With PBE0@PBE, we obtain for ZrHfS$_{3}$Se (space group Pm) a calculated band gap of 2.07 eV.
With GGA-PBE, we obtain for Mg3ZnO4 (space group R-3m) a unit-cell parameter a of 3.024 Å and a cell parameter along the c axis of 29.56 Å.
Calculations on a (110)-oriented surface of ThGeO$_{4}$ (space group I4$_{1}$/amd) (12.8 Å thick film) with HSE06+D3(BJ) yield a calculated band gap of 5.21 eV.
Calculations on TaHfC$_{2}$ (space group P4/mmm) with r²SCAN yield a formation enthalpy of -0.98 eV/atom.
With PET-OMat-S (machine-learned potential), we obtain for a (0001)-oriented surface of 2H-Ag (12.0 Å thick film) a γ$_{surf}$ of 0.69 J/m^2. When Ag (Fm-3m) is measured, the mean surface energy is 1.14 J/m² (crystal-vapour).
Calculations on a (11$\bar{2}$0)-oriented surface of CuCo$_{2}$ (space group P$\bar{3}$m1) (3.7 Å thick film) with MEAM (force field) yield a γ$_{surf}$ of 1.88 J/m^2.
Calculations on Ti3Ta3Ru4Cu2 (space group P-3m1) with r2SCAN+D3(BJ) yield a density of states N(E) averaged over approximately E$_{F}$ ± 0.4 eV of 0.500 states/eV per atom.
With DFT-LDA, we obtain for a (100)-oriented surface of MoWSi$_{4}$ (space group C2/m) (15.6 Å thick film) a work function of 4.63 eV.
With WC, we obtain for a neutral Al vacancy in ScAlO3 (space group R32) (40-atom cell, from the pure elements) (remark: doubtful: it includes the strain energy of another functional's geometry) an energy of formation of 12.10 eV.
With GGA-PBEsol, we obtain for Al$_{2}$GaInO$_{6}$ (space group R3) an average high-frequency dielectric constant of 3.994, an isotropically averaged refractive index n(λ → ∞) of 1.998 and a Δn (n$_{e}$ − n$_{o}$) of -0.048.
Calculations on a (110) surface slab of PbSe (≈9 Å thick, Pb → Sn substitution at the outermost Pb sites) with DFT-LDA yield a CBM depth below vacuum of 4.38 eV.
With DFT-LDA, we obtain for the point defect Va$_{Ga}^{0}$ in GaInSSe (space group P$\bar{6}$m2) (32 atoms/cell) (remark: doubtful) a total magnetic moment per cell of 0.009 μ_B and a maximum local spin moment of 0.001 μ_B.
With WC, we obtain for YAl2N3 (space group P-3m1) a calculated largest energy gap near the Fermi level of 0.584 eV and a calculated ε(lowest unoccupied) − ε(highest occupied) of 0.584 eV.
Calculations on a (110)-oriented surface of Sc$_{4}$YN$_{5}$ (space group I4/m) (10.2 Å thick film) with GGA-PBE (remark: doubtful: it includes the strain energy of another functional's geometry) yield a γ$_{surf}$ of 1.76 J/m^2.
Calculations on AlIn$_{2}$PAs$_{2}$ (space group P3m1) with HSE yield a calculated largest energy gap near the Fermi level of 1.136 eV and a calculated ε(lowest unoccupied) − ε(highest occupied) of 1.136 eV.
Calculations on a (010)-oriented surface of In$_{3}$PAs$_{2}$ (space group Imm2) (12.7 Å thick film) with WC yield a calculated band gap of 0.80 eV. When bulk In3PAs2 (alloy, F-43m) is measured, the band gap is 0.7 eV (0 K, transmission edge and photoluminescence).
Calculations on Te substituting for Br in Ru2PS2Br (space group P21) (1 in 4) with DFT-LDA yield a unit-cell parameter a of 5.726 Å, a unit-cell parameter b of 5.699 Å, a cell parameter along the c axis of 5.757 Å, an average bond length at the dopant site (4 nearest neighbors) of 2.515 Å and a relative change in volume per atom of 1.054 %.
With MACE-MPA-0+D3(BJ) (machine-learned potential), we obtain for the point defect Va$_{Se}^{0}$ in B1 BaSe (supercell size: 32 atoms, chemical potential limit: Ba-rich) an energy of formation of 0.08 eV.
With DFT-LDA, we obtain for the point defect As$_{Te}$ in BiSbSe$_{2}$Te (space group R3m) (1/7 substitution) (remark: doubtful: it includes the strain energy of another functional's geometry) an energy of substitution of 0.82 eV.
With GGA-PBE, we obtain for AlScBi$_{2}$O$_{6}$ (space group I4/m) an effective mass of electrons of 0.26 m0.
With GGA-PBE, we obtain for LiNbO3-type ZnGeO$_{3}$ (space group R3c) a formation enthalpy of -1.43 eV/atom.
Calculations on AlInO$_{3}$ (space group R3c) with SevenNet-l3i5 (machine-learned potential) (remark: without LO-TO splitting) yield a highest optical phonon frequency at Γ of 669 cm-1.
Calculations on a (11$\bar{2}$0)-oriented surface of YLaO$_{3}$ (space group P$\bar{3}$m1) (5.6 Å thick film) with DFT-LDA (remark: doubtful: the cell's symmetry or starting geometry may have kept it from a lower structure) yield a CBM depth below vacuum of 1.68 eV.
With WC, we obtain for a (001)-oriented surface of rutile CrO$_{2}$ (5.8 Å thick film) (remark: doubtful: it includes the strain energy of another functional's geometry) a γ$_{surf}$ of 1.52 J/m^2.
Calculations on a two-dimensional structure of NbSTe (space group R3m) (1L nanosheet) with GGA-PBEsol (remark: doubtful) yield a work function of 4.94 eV.
With DFT-LDA, we obtain for a (001)-oriented surface of epsilon-FeSi-type NiSi (9.0 Å thick film) (remark: doubtful: it includes the strain energy of another functional's geometry) a γ$_{surf}$ of 1.26 J/m^2.
With GGA-PBEsol, we obtain for the point defect Ti$_{Nb}^{0}$ (site 1 of 2) in Al$_{9}$Nb$_{3}$Ti$_{4}$ (space group P4/mmm) (32 atoms/cell) an average nearest-neighbor outward relaxation at the defect site of -0.009 Å and a displacement d$_{max}$ of the most displaced host atom of 0.016 Å.
Calculations on a neutral S vacancy (next to 3 Cd and 1 Zn) in CdZnS2 (space group P3m1) (36-atom cell, from the pure elements) with GGA-PBE yield an energy of formation of 2.00 eV.
Calculations on a sheet of Bi3Sb3Se3Te2S4 with GGA-PBE yield a CBM depth below vacuum of 4.77 eV.
Calculations on NbAs (space group I4$_{1}$md) with PET-OMat-S (machine-learned potential) yield a formation enthalpy of -0.66 eV/atom.
With GGA-PBE, we obtain for a (11$\bar{2}$0)-oriented surface of Hg$_{5}$SSe$_{2}$Te$_{2}$ (space group R3m) (4.5 Å thick film) a CBM depth below vacuum of 4.14 eV.
With MS2, we obtain for a (110)-oriented surface of WNbTaC$_{3}$ (space group I4mm) (4.4 Å thick film) a density of states N(E) averaged over approximately E$_{F}$ ± 0.2 eV of 0.416 states/eV per atom.